Formula	Symmetry	System	Method	Result	experimental value
GaAlNP	P3m1	at 6 GPa	PBEsol	min. optical phonon freq. at Γ (imag. as negative) 54.36 cm^-1	-
W2NbC3	P-3m1	-	PBE	DOS at EF 0.430 states/eV per atom	-
AuCo2AlO4	C2/m	-	PBEsol	density ρ 8.164 g/cc; mean nearest-neighbour (NN) spacing 1.916 Å; a 12.01 Å; cell length b 2.871 Å; cell parameter along the c axis 4.834 Å; lattice parameter β (conventional cell) 97.88 degrees	-
SnSi5	P31m	-	PET-OMat-S (machine-learned potential)	ΔHf 0.09 eV/atom	-
ZrS2	P2_1/c	-1.2% equibiaxial strain in (001)	PBEsol	computed smallest direct gap 0.702 eV	-
L10 NiFe	P4/mmm	+1% biaxial strain in the (001) plane, other dimensions held	CHGNet 0.3.0 (machine-learned potential)	min. optical phonon freq. at Γ (imag. as negative) 133.2 cm^-1	-
VCoSi	Pnma	-	PBE	atomic volume 12.0 Å³/atom	volume 12.23 Å³/atom (293 K, diffraction)
Zn2InAlO5	P6_3/mmc	-	PBEsol	static dielectric constant 10.2	-